Ba2CaSe3 [P-3m1]; hybrid DFT (HSE06); calculated lowest direct bandgap: 3.244 eV
ordered In0.5Ga0.5P [Cmmm, #65], pressure: 3 GPa; r2SCAN+D3(BJ); calculated lowest direct bandgap: 1.435 eV [measured: In0.5Ga0.5P (alloy, F-43m) at ambient pressure: band gap = 1.9 eV (298 K, direct, random alloy (disordered Ga/In))]
ordered Cd0.25Zn0.75S [Amm2, #38], ε_biax = -0.8% in the (001) plane; B3LYP; calculated lowest direct bandgap: 3.112 eV [measured: Cd0.25Zn0.75S (alloy, P63mc): band gap = 3.2 eV (film, optical absorption)]
ordered Cd0.4Zn0.6Te [I-4m2, #119], under +1.2% shear between [100] and [001]; M05; calculated lowest direct bandgap: 2.557 eV [measured: Cd0.4Zn0.6Te (alloy, zincblende, F-43m): optical gap = 1.7 eV (film, direct, thermally evaporated, annealed at 400 C in Ar, UV-VIS-NIR spectroscopy)]